Computed values

Q: What does PBE+D3(BJ) give for W$_3$NbS$_4$Te$_4$ [P3m1] (remark: doubtful)?
A: The density of states within about 0.4 eV of the Fermi level is 0.263 states/eV per atom.

Q: What does DFT (PBEsol) give for Cd$_3$SeTe$_2$ [Cm] (ordered Cm structure with 44% unlike-atom pairs)?
A: The density is 5.782 g/cm³, the mean distance to the nearest neighbour is 2.709 Å, the lattice constant a is 14.91 Å, the lattice constant b is 4.502 Å, the lattice constant c is 12.69 Å and the β of the conventional cell is 115.2 °.

Task: estimate the DFT-LDA result for Al$_2$Zr$_2$O$_7$ [C2/m].
Answer: mean electron effective mass 1.27 electron masses

When GaAlO3 (alloy, R-3c) is measured, the band gap is 6.45 eV (film, XPS energy-loss onset).
Task: estimate the DFT-LDA result for GaAlO$_3$ [R$\bar{3}$c].
Answer: theoretical smallest direct gap 2.838 eV

Q: What does rev-vdW-DF2 give for WMoTe$_4$ [P$\bar{6}$m2] (at p = 6 GPa)?
A: The theoretical band gap is 0.43 eV.

Q: What does r2SCAN meta-GGA give for fcc Cd?
A: The density of states within about 0.2 eV of the Fermi level is 0.351 states/eV per atom, the elastic constant C11 is 79.19 GPa, the elastic constant C12 is 41.04 GPa and the elastic constant C44 is -4.52 GPa.

In the lab, ZrH (P42/mmc) at ambient pressure shows a volume of 13.01 Å³/atom (diffraction).
Task: estimate the PET-OMat-S (machine-learned potential) result for gamma-ZrH [P4$_2$/mmc] (at p = 6 GPa).
Answer: volume 12.5 Å³ per atom

Task: estimate the DFT-LDA result for K$_2$TaNbS$_6$ [P4/mmm].
Answer: bulk modulus 93 GPa

Q: What does DFT (PBE) give for Mg$_{10}$GeBi [C2] (ε$_{biax}$ = +0.8% in the (001) plane)?
A: The density of states within about 0.4 eV of the Fermi level is 0.441 states/eV per atom and the mean in-plane stress, positive in tension is 0.455 GPa.

Q: What does r2SCAN meta-GGA give for BaSrTi$_2$O$_6$ [Fm$\bar{3}$m]?
A: The shear modulus (Hill average) is 120.7 GPa, the Young's modulus (Hill average) is 297.3 GPa, the elastic constant C11 is 332.1 GPa, the elastic constant C12 is 111.4 GPa and the elastic constant C44 is 128.1 GPa.

Q: What does rev-vdW-DF2 give for GeSn$_4$C$_5$ [R3m]?
A: The volume is 15.5 Å³ per atom.

Task: estimate the DFT (PBEsol) result for NaYIr5Ag5 [Cmm2] (at 3 GPa).
Answer: theoretical band gap 0.00 eV